Computed values

LDA predicts that trigonal yttrium lutetium tantalum nitride YLuTa2N4 (P-3m1, trigonal) (1 + 1 superlattice) has an electronic DOS in a window of about ±0.4 eV centered on the Fermi energy of 0.043 states/eV per atom. EV93 gives monoclinic As4BeGeHgSi (P2, monoclinic) (2 + 2 superlattice) a hole effective mass (harmonic mean over directions) of 0.164 mₑ. LAK predicts that Fe3Ir (P63/mmc) has an electronic DOS in a window of about ±0.4 eV centered on the Fermi energy of 1.269 states/eV per atom. r2SCAN predicts that CuAsSe (Pnma) has an electronic DOS in a window of about ±0.4 eV centered on the Fermi energy of 0.128 states/eV per atom. HISS gives tetragonal CoLaPSi (P4/nmm, tetragonal) (remark: doubtful: the cells may be in different spin or electronic states, so their differences needn't come from the stated change) a magnetization M of 0.12 μB/atom. LDA predicts that monoclinic AsCrMnP (Pm, monoclinic) (1 + 1 superlattice) has a magnetization M of 0.72 μB/atom. PET-OMat-S (machine-learned potential) predicts that trigonal sodium strontium sulfide Na2SrS2 (P-3m1, trigonal) has a Voigt–Reuss–Hill shear modulus of 22.41 GPa, a Hill-averaged Young's modulus of 55.61 GPa, an elastic stiffness coefficient c11 of 65.98 GPa, an elastic stiffness coefficient c12 of 21.97 GPa, an elastic stiffness coefficient c13 of 22.96 GPa and an elastic stiffness coefficient c33 of 55.12 GPa. HLE17 predicts that Ti2TaVN2 (P4mm) has an electronic DOS in a window of about ±0.4 eV centered on the Fermi energy of 0.587 states/eV per atom. SCAN predicts that a 2D sheet of indium gallium selenide InGaSe2 (two layers, parallel, Se over Se) (remark: doubtful) has an electron affinity of 4.15 eV. PBEsol gives tetragonal BCr a mean atomic volume of 8.1 Å³ per atom. As measured, BCr (Cmcm) has a volume of 8.50 Å³/atom (diffraction). r2SCAN+rVV10 predicts that orthorhombic Cs2NiPdSe4Tl2 (Pmm2, orthorhombic) (1 + 1 superlattice) has an enthalpy of formation of -0.69 eV atom⁻¹. PBEsol+SOC predicts that cubic ZrMnCoSn intermetallic (F-43m, cubic) (remark: doubtful: the cells may be in different spin or electronic states, so their differences needn't come from the stated change) has a calculated energy gap of 0.00 eV.